Na2Cu4S3 (C2/m): calculated and measured properties

Volume
- calculated, HSE06 hybrid DFT: 16.78 Å³/atom
- calculated, GGA-PBE: 16.88 Å³/atom
- calculated, SevenNet-0 (machine-learned potential): 16.69 Å³/atom
- calculated, r2SCAN meta-GGA: 16.33 Å³/atom
- calculated, GGA-PBEsol: 16.03 Å³/atom
- lab: 16.50 Å³/atom (diffraction)

Density
- calculated, HSE06 hybrid DFT: 4.36 g/cm³
- calculated, r2SCAN meta-GGA: 4.48 g/cm³
- calculated, GGA-PBE: 4.33 g/cm³
- lab: 4.45 g/cm³ (Ag4K2S3 type, single crystal, directly measured density)